Calculated properties

When a (110)-oriented surface of Nb1 P1 (I41md) (thickness t = 8.2 Å) is calculated with GGA-PBE (remark: doubtful: it includes the strain energy of another functional's geometry), the E_surf is 2.22 J m-2.
We ran PBE+D3(BJ) on the (010) surface of Al3AsSb2 (Imm2) (12.7 Å film) and found that its E_vac − E_VBM is 4.89 eV.
When the point defect Cd_Mg (site 2 of 2) in Al1 Mg6 Sn1 (P-6m2) (substitution level 1/18) is calculated with GGA-PBE, the DOS within ~0.4 eV of EF is 0.432 states/eV per atom.
We ran DFT-LDA on Ge1 Ni8 Si6 Sn1 (Amm2) (remark: doubtful: it includes the strain energy of another functional's geometry) and found that its ΔEf is -0.40 eV per atom.
When Ti (Fm-3m) is calculated with GGA-PBEsol, the DOS within ~0.4 eV of EF is 1.622 states/eV per atom.
In experiments on C1 Si1 (phase not stated), the mean surface energy is 2.8 J/m² (ceramic). When a (11-20)-oriented surface of C1 Si1 (P3m1) (thickness t = 9.3 Å) is calculated with non-SCC DFTB (tight binding), the E_surf is 2.39 J m-2.
We ran GGA-PBE on zinc-blende CdO and found that its lattice constant a is 5.148 Å.
We ran PET-MAD-S 1.6 (machine-learned potential) on Ge1 S1 Se1 Sn1 (R3m) (remark: doubtful: it relaxed to a cell whose proportions differ from the given one's by over 8%) and found that its lowest optical phonon frequency at Γ (imaginary shown as negative) is 58.03 cm⁻¹.
We ran optB88-vdW on Ba2 Nb1 O6 Sn1 (P4/mmm) (remark: doubtful) and found that its DOS within ~0.4 eV of EF is 0.149 states/eV per atom.
In experiments on TiOs (Pm-3m), a = 3.07 Å (diffraction). We ran GGA-PBEsol on B2 TiOs (Pm-3m) and found that its lattice constant a is 3.060 Å.
When C2 Si1 Ti1 (P3m1) is calculated with GGA-PBEsol, the lattice constant a is 3.241 Å and the cell length c is 5.057 Å.
We ran GGA-PBE on a (100)-oriented surface of β-GaAlO3 (thickness t = 11.9 Å) and found that its E_surf is 0.42 J m-2.